compound	symmetry	case	method	remark	result	observed
LaYZnAl	F-43m	Zr substituting for La, 1 in 8	SG4	-	DOS within ~0.4 eV of E$_F$ 0.739 states/eV per atom	-
AgGaSTe	Cc	(010) surface, 12.7 Å film	HSE06	-	ionization potential (IP) 5.98 eV	-
Hf3InN	Cmcm	neutral Hf vacancy (14-fold site), 30-atom cell	PBEsol	-	DOS within ~0.4 eV of E$_F$ 0.533 states/eV per atom	-
Fe$_2$Pt$_2$Ni$_5$	C2/m	(001) facet, 6.2 Å slab	EAM (force field)	-	surface energy per unit area 2.21 J/m^2	-
TiSn2Se6	C2/m	-	rev-vdW-DF2	-	formation enthalpy -0.56 eV per atom	-
ordered GaP$_{0.2}$As$_{0.6}$Sb$_{0.2}$	R3m	(11$\bar{2}$0) facet, 8.1 Å slab	WC	-	electron affinity 3.90 eV	-
YB$_4$	P4/mbm	substitutional Zr on the Y site, sublattice concentration 1/8	HSE06	-	DOS within ~0.4 eV of E$_F$ 0.097 states/eV per atom	-
NbNi2Al	P63/mmc	(11-20) surface, 10.0 Å film	r2SCAN	-	DOS within ~0.2 eV of E$_F$ 0.685 states/eV per atom	-
SnGe$_4$Si	P1	substitutional Pb on the Sn site (next to 2 Ge and 2 Si), sublattice concentration 1/4	PBEsol	-	DOS within ~0.4 eV of E$_F$ 0.070 states/eV per atom	-
full-Heusler Sr$_2$AuBi	-	-	r2SCAN	-	atomic volume 31.6 Å³ per atom	-
CoTeMoO$_6$	-	2D form	r²SCAN+rVV10	-	ionization potential (IP) 6.49 eV	-
baddeleyite (ZrO$_2$)	-	substitutional Na on the Zr site, sublattice concentration 1/8	HSE06	-	calculated maximum gap around the Fermi energy 2.934 eV; calculated energy of the lowest unoccupied state relative to the highest occupied state 2.099 eV; total spin moment m$_s$ of the cell 3 μB; highest spin moment of any atom 0.846 μB	undoped ZrO2 (P21/c): band gap = 5.5 eV
CsLiMgS2	C2/m	neutral Cs vacancy, 30-atom cell	r2SCAN	-	mean outward NN displacement Δr around the defect -0.023 Å; maximum host-atom displacement 0.308 Å	-
LaMnFeSi$_2$	I$\bar{4}$m2	(100) facet, 4.0 Å slab	HSE06	doubtful: it includes the strain energy of another functional's geometry	surface energy per unit area 1.52 J/m^2	-
Ru$_2$Rh$_2$NiAl$_5$	P4mm	(110) facet, 4.2 Å slab	PBEsol	-	surface energy per unit area 2.41 J/m^2	-
Ta7NbC4	P3m1	N substituting for C (site 4 of 4), 1 in 16	SOGGA	doubtful: it includes the strain energy of another functional's geometry	substitutional energy -1.14 eV	-
BaTeSe$_2$	C2/c	(001) facet, 10.8 Å slab	HSE12	-	calculated band-gap energy 1.60 eV	-
CdZn4Se2Te3	Cm	(010) surface, 4.2 Å film	r2SCAN	-	electron affinity 3.08 eV	-
D019 MoCo$_3$	P6$_3$/mmc	substitutional Hf on the Mo site, sublattice concentration 1/6	PBEsol	-	DOS within ~0.4 eV of E$_F$ 0.945 states/eV per atom; electron spin polarization in an energy window around E$_F$ -1.40 %; total spin moment m$_s$ of the cell 2.024 μB; highest spin moment of any atom 0.166 μB	-
SiSbTe2S	P1	-	HSEsol	-	calculated band-gap energy 0.95 eV	-
beta-Ti3Au	Pm-3n	Co substituting for Ti, 1 in 24	r2SCAN	-	substitutional energy 0.57 eV	-
Rb$_2$VF$_2$Cl$_4$	C2/m	(110) facet, 11.2 Å slab	HSE06	-	mean nearest-neighbor separation 2.327 Å; film thickness t from the outermost nuclear positions 8.941 Å; closest atom–atom distance 1.769 Å	-
Zr$_2$Sn	P4/nmm	substitutional Sb on the Sn site, sublattice concentration 1/8	r²SCAN+D3(BJ)-ATM+SOC	-	DOS within ~0.4 eV of E$_F$ 0.748 states/eV per atom	-
InAlS2	I4/mcm	(100) surface, 3.9 Å film	PET-MAD-S 1.6 (machine-learned potential)	-	surface energy per unit area 0.31 J/m^2	-
Ru$_6$Pt	C2/m	(100) facet, 8.8 Å slab	r2SCAN	-	workfunction 4.65 eV	-
Ba$_4$Hf$_3$S$_{10}$	I4/mmm	substitutional Bi on the Hf site (site 2 of 2), sublattice concentration 1/6	TASK	-	calculated maximum gap around the Fermi energy 1.375 eV; calculated energy of the lowest unoccupied state relative to the highest occupied state 0.000 eV	-
HfPdSi	Pnma	(001) surface, 15.1 Å film	r2SCAN	-	mean nearest-neighbor separation 2.556 Å; film thickness t from the outermost nuclear positions 13.69 Å; closest atom–atom distance 2.446 Å	-
Mg$_7$In	C2/m	neutral N interstitial, 32-atom cell, Mg-rich growth conditions	HSE06	doubtful: it includes the strain energy of another functional's geometry	E$_{form}$ -0.38 eV	-
Y4Au3Zn	P4/mmm	(110) surface, 7.5 Å film	HSE12s	doubtful	DOS within ~0.2 eV of E$_F$ 0.723 states/eV per atom	-
Ti$_2$W	P$\bar{3}$m1	neutral Ti-site vacancy, 27-site supercell	PBEsol	-	DOS within ~0.4 eV of E$_F$ 1.375 states/eV per atom	-
rock-salt CrN	Fm-3m	-	PBEsol+DMFT	not the ground state	largest screened d-shell local moment in the paramagnetic phase 2.637 μB; max. instantaneous d moment 2.894 μB	-
AuBiOS	Cmme	substitutional Mg on the Bi site, sublattice concentration 1/8	r²SCAN+SOC	doubtful: it includes the strain energy of another functional's geometry	substitutional energy -2.89 eV	-